Within r2SCAN meta-GGA, AgInSn (Cm) (+2% biaxial strain in the (010) plane) (remark: doubtful) is found to have an average band velocity magnitude at E$_{F}$ of 10.40 10⁵ m/s.
YInN$_{2}$ (P4/nmm) ((001) plane strained biaxially by +1.5%, remaining dimensions unchanged) was studied in DFT (PBE) (remark: doubtful), where its mean high-frequency relative permittivity equals 10.18.
MoReS$_{4}$ (C2/m) was studied in DFT-LDA (remark: doubtful: it includes the strain energy of another functional's geometry), where its formation enthalpy equals -0.86 eV/atom.
bcc nickel was studied in DFT-LDA, where its volume equals 10.2 Å3/atom. In the lab, Ni (Fm-3m) shows a volume of 10.94 Å³/atom (diffraction).
Within r2SCAN meta-GGA, VCl$_{3}$ (vanadium(III) chloride) (R$\bar{3}$) ((0001) plane strained biaxially by +1.5%, remaining dimensions unchanged) (remark: not the ground state) is found to have a largest atomic spin magnetic moment of 1.766 Bohr magnetons.
Sr$_{2}$ZrTiO$_{6}$ (I4/m) was studied in DFT (PBEsol) (remark: doubtful), where its hole effective mass (harmonic mean over directions) equals 2.093 mₑ.
Within DFT (PBEsol), Ni$_{3}$TeO$_{6}$ (nickel orthotellurate) (R3) (NSP calculation) is found to have a total energy relative to the FM-initialised calculation of 194.9 meV per Ni atom.
Within DFT (PBE), CoNiSi$_{4}$ (R$\bar{3}$m) (uniaxial strain ∥ [11$\bar{2}$0]: -0.75%) is found to have an average lateral strain of 0.223 %.
SiSn (P3m1) was studied in PET-MAD-S 1.6 (machine-learned potential), where its VRH shear modulus G equals 30.81 GPa, its isotropic Young's modulus in the Voigt–Reuss–Hill (VRH) scheme equals 78.34 GPa, its second-order elastic constant C$_{11}$ equals 104.7 GPa, its second-order elastic constant C$_{12}$ equals 39.21 GPa, its second-order elastic constant C$_{13}$ equals 29.39 GPa and its second-order elastic constant C$_{33}$ equals 109.1 GPa.
Within DFT (PBEsol), CaCl$_{2}$ (calcium chloride) (Fm$\bar{3}$m) ((001) plane strained biaxially by +3%, remaining dimensions unchanged) (remark: without LO-TO splitting) is found to have a highest phonon wavenumber at q = 0 (without LO–TO splitting) of 192 cm-1.
PtNiSi2 (Pmn21) (+1.6% biaxial strain in the (100) plane) was studied in DFT (PBE), where its electronic DOS in a window of about ±0.2 eV centered on the Fermi energy equals 0.320 states/eV per atom, its elastic strain energy equals 4.294 meV atom⁻¹ and its average of the two in-plane principal stresses (tension taken as positive) equals 2.707 GPa.
Within DFT (PBE), Fe$_{2}$Ga$_{3}$Al$_{3}$ (P2/m) is found to have a volume of 16.0 Å3/atom.
ZrTiSn$_{2}$S$_{8}$ (P2/m) ((001) plane strained biaxially by -0.8%) was studied in PBE+D3(BJ), where its d$_{max}$ from S to its first coordination shell equals 2.621 Å and its strain perpendicular to the (001) plane equals 0.684 %.
Within r2SCAN meta-GGA, CrVO4-type PVO4 (Cmcm) (-3.6% uniaxial strain along [100], other dimensions held) (remark: not the ground state) is found to have a largest atomic spin magnetic moment of 1.885 Bohr magnetons. As measured, PVO4 (Cmcm) has an ordered moment of 0.8 μB (for V, at 2 K, by neutron diffraction, on a powder).
Within MS2, HfSiCSn (P3m1) is found to have an electronic DOS in a window of about ±0.2 eV centered on the Fermi energy of 0.564 states/eV per atom and an average band velocity magnitude at E$_{F}$ of 2.863 10⁵ m/s.
PbCdSeTe (R3m) (uniaxial strain ∥ [0001]: +0.8%) was studied in revTPSS, where its calculated VBM–CBM gap equals 0.21 eV.